When ferberite (FeWO4) in P2/c is calculated with r2SCAN+D3 (remark: D3 may have made this false), the volume is 11.0 Å³ per atom. When it is measured, the volume is 11.31 Å³/atom (diffraction).
When orthorhombic F2 S3 Sn1 Sr2 in Pnma is calculated with LAK, the volume is 21.6 Å³ per atom. Measurements on it find a volume of 20.79 Å³/atom (diffraction).
When orthorhombic LaInO3 in Pnma is calculated with GGA-PBE, the volume is 14.5 Å³ per atom. Experimentally, it has a volume of 13.97 Å³/atom (295 K, diffraction).
When orthorhombic Ba1 Co1 F4 in Cmc21 is calculated with r2SCAN0, the volume is 14.8 Å³ per atom. In the lab, it shows a volume of 15.02 Å³/atom (diffraction).